First-principles data

When Ge2Bi2Te5 [P1, No. 1] (P1 ordering, 61% unlike pairs) is calculated with HSE06, the formation energy is -0.11 eV per atom. Experiment gives Ge2Bi2Te5 (P-3m1) a formation enthalpy of -210 kJ/mol (powder, 298 K, EMF of concentration cells).